At the PBEsol level, tetragonal MgSnS2 [P4/mmm] (in the MgSnSe2 lattice) shows a computed band gap of 0.00 eV.

At the PBE+U level, cubic ZrTaF6 [Fm-3m] shows a computed band gap of 0.00 eV.

At the PBEsol level, orthorhombic ordered Hf0.5Zr0.5O2 [Pmmn] (P = 4.5 GPa) shows a computed band gap of 4.15 eV.

In experiments on SrSnO3 (Pnma), the optical gap is 4.1 eV (roughly, an indirect gap, at an unstated temperature). At the LDA level, orthorhombic SrSnO3 [Imma] shows a computed band gap of 1.57 eV.